Computed values

SrLa in P-6m2 by PET-OMat-S (machine-learned potential) → mean atomic volume 44.4 Å3/atom
MgNb₂B₆ in P6/mmm by DFT-LDA → mean atomic volume 8.8 Å3/atom
LaBiO₃ in R-3, pressure: 2 GPa by GGA-PBEsol → mean atomic volume 16.3 Å3/atom
MoCu₂ in I4/mmm by optB88-vdW → mean atomic volume 13.2 Å3/atom
WAlO₄ in Cmmm by AM05 → mean atomic volume 10.0 Å3/atom; vs experiment: WAlO4 (C2/m): volume 9.78 Å³/atom (diffraction)
SrCa3Ag6In2 in Pm by GAM → mean atomic volume 27.5 Å3/atom
CdInGaSnAs₄ in I-4 by GGA-PBEsol → mean atomic volume 26.6 Å3/atom
Pb₄CdS₃Se₂ in I4mm by optB88-vdW → mean atomic volume 28.0 Å3/atom
hexagonal CdTe, pressure: 4 GPa by DFT-LDA → mean atomic volume 30.8 Å3/atom; vs experiment: CdTe (F-43m) at ambient pressure: volume 34.01 Å³/atom (diffraction)
BeCuGe2As4 in I-42m by PET-OMat-S (machine-learned potential) → mean atomic volume 21.1 Å3/atom
LaAg₄Zn₂ in I4/mmm by PET-OMat-S (machine-learned potential) → mean atomic volume 19.6 Å3/atom
HfZr₂Co₃Zn₃In₃ in Imm2, under biaxial strain of +0.5% in the (001) plane by HSEsol → mean atomic volume 15.6 Å3/atom
Sr2ScTaO6 in P4/mmm by LAK → mean atomic volume 13.6 Å3/atom
LuNi₂B₂C in I4/mmm by PET-MAD-S 1.6 (machine-learned potential) → mean atomic volume 10.4 Å3/atom
Ni3Sn in I4/mmm, -2% biaxial strain in the (110) plane by GGA-PBEsol → mean atomic volume 12.2 Å3/atom; vs experiment: unstrained Ni3Sn (Fm-3m): volume 13.37 Å³/atom (diffraction)
RuGe2 in C2/m, -0.5% uniaxial strain along [100] by PET-MAD-S 1.6 (machine-learned potential) → mean atomic volume 15.5 Å3/atom
Ta₂TiC₃ in Immm by MACE-MPA-0 (machine-learned potential) → mean atomic volume 10.8 Å3/atom
Ba₂SrO₃ in Cmcm, pressure: 1.5 GPa by PET-OMat-S (machine-learned potential) → mean atomic volume 19.7 Å3/atom
Pb₃CdS₂Se₂ in R3m by PET-OMat-S (machine-learned potential) → mean atomic volume 26.8 Å3/atom
MoAs in P-6m2, uniaxial [0001] strain of -1% by optB86b-vdW → mean atomic volume 16.2 Å3/atom
MgGa2Se4 in Fd-3m by r²SCAN → mean atomic volume 22.9 Å3/atom
YZr₄O₉ in P1, pressure: 10 GPa by GGA-PBEsol → mean atomic volume 11.5 Å3/atom
HgSe in P4₂/mnm by PET-OMat-S (machine-learned potential) → mean atomic volume 32.5 Å3/atom; vs experiment: HgSe (F-43m): volume 28.07 Å³/atom (diffraction)
LaPdZnGe₂ in I-4m2, under biaxial strain of +1% in the (110) plane by PET-MAD-S 1.6 (machine-learned potential) → mean atomic volume 19.4 Å3/atom